DFT results

- Ta2RuFe [No. 123], at the lattice parameters of V2RuFe: RPBE density of states within about 0.2 eV of the Fermi level 0.687 states/eV per atom, mean Fermi velocity 4.232 10⁵ m/s, spin polarisation near the Fermi level 41.39 %, largest spin moment on one atom 1.147 μB
- MnPd2Sb [No. 123], spins antiparallel between neighbouring (100) planes: PBE volume 16.9 Å³/atom; vs experiment: MnPd2Sb (Fm-3m): volume = 16.57 Å³/atom (diffraction)
- WMo7 [P2/m], +1.2% biaxial strain in the (100) plane: LDA volume 15.4 Å³/atom
- Sr2BN2I [No. 166]: GW (G₀W₀@PBE) calculated band gap 3.83 eV
- Ag2As2S3TeSe2 [Cm]: r²SCAN (remark: doubtful: it includes the strain energy of another functional's geometry) formation energy 0.00 eV/atom
- Cd2TiO4 [No. 55]: HSE06 calculated band gap 2.93 eV
- ordered W0.5Mo0.5Se0.75Te1.25 [No. 156], +0.8% (0001) biaxial strain: HSE06@PBE (remark: doubtful: the step to a band edge, which was taken from another method's bands, may not hold here) calculated band gap 0.70 eV
- alpha-Ca2SiO4 [No. 164]: PBEsol energy relative to the Pnma structure 136.1 meV/atom
- CdCuW2O8 [No. 3]: PBE density 7.529 g/cm³, mean distance to the nearest neighbour 1.900 Å, lattice constant a 4.894 Å, lattice constant b 6.036 Å, lattice constant c 5.018 Å, β of the conventional cell 92.44 °
- Ta5Nb [No. 10], +1% (001) biaxial strain: SevenNet-0 (machine-learned potential) volume 18.3 Å³/atom
- WTiS2Se2 [No. 156]: r²SCAN+rVV10 density of states within about 0.2 eV of the Fermi level 0.294 states/eV per atom
- ordered Cs0.5Rb0.5GeBr3 [No. 6]: PET-MAD-S 1.6 (machine-learned potential) formation energy -1.33 eV/atom
- MgZn2O3 [P3m1]: PBE lattice constant a 3.270 Å, lattice constant c 7.970 Å, density 4.569 g/cm³, mean distance to the nearest neighbour 1.995 Å, shortest distance from O to its first shell of neighbours 1.987 Å, longest distance from O to its first shell of neighbours 2.008 Å
- Pb3C2Ge [No. 156], external pressure of 2 GPa: WC density of states within about 0.4 eV of the Fermi level 0.242 states/eV per atom
- Hf3ZrNb2N6 [P3m1], +2.4% biaxial strain in the (0001) plane: r²SCAN (remark: doubtful) energy relative to the unstrained cell 18.41 meV/atom
- In2PAs [P-4m2], -1% biaxial strain in the (100) plane: GFN1-xTB (tight binding) volume 27.0 Å³/atom
- CoNi3Ge2Si2 [No. 6], uniaxial strain ∥ [001]: +1%: PBEsol density of states within about 0.2 eV of the Fermi level 0.300 states/eV per atom, energy relative to the unstrained cell 0.531 meV/atom, uniaxial stress, positive in tension 1.326 GPa
- ordered Al0.5Ga0.5P0.75As0.25 [No. 6], external pressure of 2 GPa: GW (G₀W₀@PBE) calculated smallest direct gap 2.144 eV
- LiTi3Se6 [No. 164], +2.4% (0001) biaxial strain: PBE+D3(BJ) density of states within about 0.2 eV of the Fermi level 0.484 states/eV per atom, energy relative to the unstrained cell 9.860 meV/atom, mean in-plane stress, positive in tension 3.247 GPa
- TiRuNi2Si8 [No. 65], external pressure of 16 GPa: PET-OMAD-S (machine-learned potential) volume 12.9 Å³/atom
- TiSnSe4, sheet, +1.6% biaxial strain in its plane: PBEsol energy relative to the unstrained cell 4.049 meV/atom, mean in-plane stress, positive in tension 1.171 N/m
- LaLuAl2O6 [No. 155]: PBEsol (remark: without LO-TO splitting) highest zone-center phonon frequency 759 cm-1
- Bi2Se3, isolated sheet: PBE (remark: without LO-TO splitting) highest zone-center phonon frequency 175 cm-1
- Ba4BiSb [No. 107], -1.6% (001) biaxial strain: PBE density of states within about 0.2 eV of the Fermi level 0.654 states/eV per atom, energy relative to the unstrained cell 3.008 meV/atom, mean in-plane stress, positive in tension -0.659 GPa
- SnSiO4 [Cmmm]: GW (G₀W₀@PBE) calculated band gap 3.73 eV
- Cd2SeTe [P-4m2]: PBE calculated smallest direct gap 0.420 eV
- TiMoN [No. 109]: PBE calculated band gap 0.00 eV
- AuZn3 [Pm-3m]: PBEsol (remark: without LO-TO splitting) highest zone-center phonon frequency 181 cm-1
- MoRhAl [No. 47]: PBEsol density of states within about 0.2 eV of the Fermi level 1.066 states/eV per atom, mean Fermi velocity 3.909 10⁵ m/s
- Gd2PbSe4 [No. 122]: PBE+U volume 25.7 Å³/atom
- WZrS4, isolated sheet, uniaxially strained in-plane by -0.5%, normal to a shortest lattice vector: GFN1-xTB (tight binding) energy relative to the unstrained cell 0.258 meV/atom, uniaxial stress, positive in tension -0.292 N/m
- GaCuS2 [No. 156]: PET-OMAD-S (machine-learned potential) (remark: doubtful: the cell is unstable against strain in DFT) elastic constant C11 53.86 GPa, elastic constant C12 132.2 GPa, elastic constant C13 64.33 GPa, elastic constant C33 174.3 GPa, elastic constant C44 -8.53 GPa